Computed values

CsAg2In2As3 (P-4m2), (001) in-plane biaxial strain of -0.75%; SevenNet-0 (machine-learned potential); V/N 27.9 Å3/atom
ScInN2 (R-3m), +3% uniaxial deformation along [0001]; PET-MAD-S 1.6 (machine-learned potential); V/N 12.1 Å3/atom
tantalum carbide (P63/mmc), initially wurtzite; PBEsol; V/N 12.9 Å3/atom [experiment: TaC (Fm-3m): volume = 11.04 Å³/atom (diffraction)]
spinel nickel germanate; CHGNet 0.3.0 (machine-learned potential); V/N 10.3 Å3/atom
GeSb2Se2Te2 (R-3m), -3% biaxial strain in the (0001) plane; r2SCAN; V/N 26.6 Å3/atom
Pb2SeTe (P2/m), P2/m-type ordering; PBE; V/N 32.7 Å3/atom
w-indium nitride, (0001) in-plane biaxial strain of +1.5%; SevenNet-l3i5 (machine-learned potential); V/N 16.4 Å3/atom [experiment: unstrained InN (P63mc): volume = 15.39 Å³/atom (diffraction)]
PbZn4S5 (R3m); PW91; V/N 22.9 Å3/atom
In2TeS (Fmmm); PET-MAD-S 1.6 (machine-learned potential); V/N 30.0 Å3/atom
zinc-blende gallium arsenide; revPBE+D3(BJ); V/N 22.6 Å3/atom [experiment: volume = 22.59 Å³/atom (diffraction)]
TiSiC2 (P3m1); PBEsol; V/N 11.6 Å3/atom
Ge5C7 (P3m1); GFN1-xTB (tight binding); V/N 11.7 Å3/atom